DFT results

Crystal & Symmetry & Case & Theory & Volume [Å³ per atom] & observed \\
\hline
HfSi$_{4}$Ti$_{3}$ & Pmmm, No. 47 & - & PET-OMat-S (machine-learned potential) & 15.5 & - \\
MoNbSi$_{8}$W$_{2}$ & Cmmm, No. 65 & - & PBEsol & 13.6 & - \\
In2Ga5AlN8 & P3m1 & +0.8% biaxial strain in the (0001) plane & PET-OMAD-S (machine-learned potential) & 12.4 & - \\
GeNi$_{4}$Si$_{3}$ & Pm, No. 6 & +0.8% uniaxial strain along [001] & PBE & 12.6 & - \\
CSi$_{7}$ & Pmm2, No. 25 & - & SevenNet-l3i5 (machine-learned potential) & 17.7 & - \\
O$_{6}$Si$_{2}$Sn & C2, No. 5 & at 4 GPa & rigid-ion Morse (force field) & 12.9 & - \\
MnFeNi6 & P4/mmm & - & PET-OMat-S (machine-learned potential) & 11.2 & - \\
AsGaIn$_{3}$Sb$_{3}$ & Pmm2, No. 25 & - & PBE & 33.1 & - \\
Ge$_{4}$NiPd$_{2}$Pt & Pm, No. 6 & - & SevenNet-l3i5 (machine-learned potential) & 16.0 & - \\
body-centered cubic Mo & - & - & LDA & 15.0 & volume 15.57 Å³/atom (diffraction) \\
AgW & Pm-3m, No. 221 & at 8 GPa & EAM (force field) & 16.0 & - \\
tetragonal PbTiO3 & P4mm & +1.6% uniaxial strain along [001] & PBE & 14.2 & unstrained PbTiO3 (P4mm): volume 12.68 Å³/atom (298 K, diffraction) \\